Simulation summary

Q: What does HSE give for Cu4ZnCdSn2S8 (space group C2) (+1% biaxial strain in the (001) plane)?
A: The mean atomic volume is 21 Å³/atom.

Q: What does HSE give for L12 Au3Cu?
A: The mean atomic volume is 16 Å³/atom.
As measured, it has a volume of 15.76 Å³/atom (diffraction).

Q: What does BEEF-vdW give for SrHg2InBi (space group C2/m, monoclinic) (-1% equibiaxial strain in (010))?
A: The mean atomic volume is 32 Å³/atom.

Task: estimate the PET-OMat-S (machine-learned potential) result for HoFe3Cu2 (space group P6/mmm).
Answer: mean atomic volume 14 Å³/atom

Q: What does vdW-DF3-opt2 give for rock-salt cadmium monoxide (-4.5% uniaxial deformation along [001])?
A: The mean atomic volume is 13 Å³/atom.
When unstrained CdO (Fm-3m) is measured, the volume is 12.95 Å³/atom (diffraction).

Task: estimate the GGA-PBEsol result for SnAu2SbBi2 (space group Cm, monoclinic).
Answer: mean atomic volume 27 Å³/atom

Q: What does rev-vdW-DF2 give for vanadium trichloride (space group R-3, rhombohedral)?
A: The mean atomic volume is 22 Å³/atom.
In the lab, it shows a volume of 22.62 Å³/atom (diffraction).

Q: What does r²SCAN give for UAsSe (space group P4/nmm, tetragonal)?
A: The mean atomic volume is 23 Å³/atom.
Experiment gives it a volume of 22.11 Å³/atom (diffraction).

Q: What does r²SCAN give for MgIn2Se2Te2 (space group C2, monoclinic)?
A: The mean atomic volume is 33 Å³/atom.

Task: estimate the GGA-PBEsol result for Cu3BiSe4 (space group I-42m).
Answer: mean atomic volume 23 Å³/atom

Q: What does SevenNet-l3i5 (machine-learned potential) give for Fe6Ga2N (space group P4/mmm, tetragonal) (+0.8% equibiaxial strain in (001))?
A: The mean atomic volume is 11 Å³/atom.

Task: estimate the r²SCAN result for thoreaulite (Ta2SnO6).
Answer: mean atomic volume 13 Å³/atom
Experimentally, Ta2SnO6 (Cc) has a volume of 12.85 Å³/atom (diffraction).